Simulation summary

| formula | space group | case | method | remark | result | expt. |
|---|---|---|---|---|---|---|
| Mg2Be3STe4 | R3m, #160 | - | PET-OMat-S (machine-learned potential) | without LO-TO splitting | top optical phonon 580 cm-1 | - |
| Ba2Y2AgAuSe2Te4 | Amm2, #38 | - | optB88-vdW | doubtful: it includes the strain energy of another functional's geometry | energy of formation -1.39 eV/atom | - |
| AlBiSe | P21/m | - | r2SCAN+D3(BJ) | without LO-TO splitting | top optical phonon 393 cm-1 | - |
| Sr2Mg3AsP7 | Cm | - | DFT-HSE06 | doubtful: it includes the strain energy of another functional's geometry | energy of mixing from Sr5AsP7 and Mg5AsP7 in the Cm structure 19.24 meV/atom | - |
| beta-zinc molybdenum oxide | - | - | DD-r2SCANH | - | theoretical band gap 4.01 eV | band gap = 3.22 eV (wolframite) |
| ReMoS4 | Amm2, #38 | - | DFT (LDA) | - | density of states within about 0.2 eV of the Fermi level 0.525 states/eV per atom | - |
| Ge2PN3 | P2_1, #4 | - | SCAN+rVV10 | doubtful | mean electron mass 0.61 m_e | - |
| Ta3W5 | Im-3m, #229 | - | PET-OMAD-S (machine-learned potential) | - | bulk modulus 250 GPa | - |
| ordered Hf0.5Zr0.5O2 | Pc, #7 | +1% equibiaxial strain in (001) | MN15-L | - | theoretical smallest direct gap 4.941 eV | - |
| AgZnAsO4 | I-4, #82 | under biaxial strain of +1.5% in the (001) plane, other dimensions fixed | PBEsol+D3 | - | theoretical band gap 1.01 eV | - |
| Ru2AgNi | P4mm, #99 | - | SCAN | - | energy of formation 0.28 eV/atom | - |
| Sc3In2Al2N7 | R-3m, #166 | - | PBE0 | - | lowest optical phonon at the zone centre (negative if imaginary) 77.09 cm⁻¹ | - |
| ZrAgZn | P-6m2 | - | DFT-r2SCAN | - | lowest optical phonon at the zone centre (negative if imaginary) 84.31 cm⁻¹ | - |
| Na5LiTePo2 | Imm2, #44 | - | DFT-r2SCAN | - | mean electronic relative permittivity 4.411; long-wavelength refractive index (mean over directions) 2.100 | - |
| Ta4AlGe | I422 | - | PET-OMat-S (machine-learned potential) | - | volume 17.1 Å³/atom | - |
| In5N2As2Sb | R3m, #160 | - | optB86b-vdW | doubtful: it includes the strain energy of another functional's geometry | energy of formation 0.15 eV/atom | - |
| Li2BaGeSe2S2 | Fmm2 | - | DFT-PBEsol | - | mean electron mass 0.40 m_e | - |
| hcp cobalt metal | - | shear strain of +1.5% between the [1-100] and [0001] directions | PBEsol+DMFT | - | theoretical band gap 0.00 eV | unstrained Co (P63/mmc): band gap = 0 eV (a metal, no gap) |
| ordered In0.5Al0.5P0.25Sb0.75 | R3m, #160 | - | r2SCAN+D3(BJ) | - | theoretical band gap 0.00 eV | - |
| CuGa2AsS2 | I-4m2 | - | WC | - | energy of formation -0.47 eV/atom | - |
| Heusler FeCo2Ge | Fm-3m, #225 | - | WC | - | net moment 1.36 μB/atom | saturation moment per atom = 1.385 μB (full-Heusler) |
| Cd2Zn5STe6 | R3m, #160 | - | DFT-r2SCAN | - | lowest optical phonon at the zone centre (negative if imaginary) 19.75 cm⁻¹ | - |
| PbZn3S2Se2 | Pm, #6 | - | PET-MAD-S 1.6 (machine-learned potential) | - | volume 24.1 Å³/atom | - |
| YCuSe2 | C2/m, #12 | - | DFT-PBEsol | - | bulk modulus 57 GPa | - |